Calculated properties

Mn3PS8 [R-3m]; r²SCAN+rVV10; modulus of rigidity (G): 27.7 GPa; elastic modulus: 68.0 GPa; Poisson's ratio (μ): 0.23; D_calc: 3.41 g/cm3; bulk modulus B: 30.0 GPa; universal anisotropy index A^U: 9.2
URb2Br2Cl4 [C2/m]; r²SCAN+U; n-type DOS effective mass: 11 m0; effective density of states in the conduction band at 300 K: 8.9e+20 cm^-3; E(next same-spin CB) − E(lowest CB): 0.00 eV; separation between the spin-up and spin-down conduction band minima: 0.93 eV; effective mass of holes: 19 m0; effective hole mass for density of states calculations: 7.6 m0
Sn2Mg2Ca [I4/mmm]; r²SCAN; density of states at the Fermi energy: 0.29 per eV per atom
C12H16N2O4Se [C2]; r²SCAN+rVV10 shifted to the HSE06 gap; n(0): 1.71; ε_inf: 2.92; n at 589 nm: 1.74; optical birefringence (λ → ∞): 0.203; birefringence at 589 nm: 0.226; Abbe number (ν_d): 30
Ba3P2S8 [P21/c]; r²SCAN+rVV10; n-type DOS effective mass: 0.59 m0; effective density of states in the conduction band at 300 K: 1.1e+19 cm^-3; energy difference between the first and second conduction bands: 0.18 eV; effective mass of holes: 1.1 m0; effective hole mass for density of states calculations: 1.4 m0; 300 K effective density of valence-band states N_V: 4e+19 cm^-3
LiNdP4O12 [C2/c]; r²SCAN; volume: 13 Å³ per atom; vs experiment: volume = 12.70 Å³/atom (diffraction)
NiFe3As4 [Pm]; r²SCAN; volume: 14 Å³ per atom
Ca2ScMoO6 [C2/m]; HSE06; magnitude of the largest Mo magnetic moment within atomic spheres: 0.50 μB